Computed values

Crystal & Symmetry & System & Method & Remark & Result & experimental value \\
\hline
demicheleite-(Cl) (BiSCl) & Pnma & +3% biaxial strain in the (001) plane & PBE+D3(BJ) & without LO-TO splitting & maximum zone-center phonon frequency (no LO-TO splitting) 289 cm⁻¹ & - \\
B2 TlY & - & - & PET-OMAD-S (machine-learned potential) & - & mean atomic volume 26.0 Å3/atom & volume 26.39 Å³/atom (diffraction) \\
antiferrodistortive strontium titanate & - & shear strain of +1.5% between the [110] and [001] directions & rigid-ion Morse (force field) & doubtful & strain energy E$_{s}$ 1.067 meV per atom; shear stress component 1.890 GPa & - \\
MgCN2 & R-3m & - & DFT-PBE & - & mean atomic volume 11.2 Å3/atom & - \\
TiSeS & - & 2D form & DFT-PBEsol & doubtful & density of states within about 0.2 eV of the Fermi energy 0.197 states/eV per atom & - \\
Li4MoFe3P4 & Amm2 & - & DFT-PBE & - & mean atomic volume 14.1 Å3/atom & - \\
zinc-blende aluminum phosphide & - & - & DFT-PBEsol & - & G$_{H}$ 45.49 GPa; isotropic Young's modulus in the Voigt–Reuss–Hill (VRH) scheme 116.2 GPa; elastic stiffness c11 127.8 GPa; elastic stiffness c12 66.29 GPa; elastic stiffness c44 59.17 GPa & - \\
YScBN$_{3}$ & I4mm & - & DFT (LDA) & - & density of states within about 0.2 eV of the Fermi energy 0.051 states/eV per atom & - \\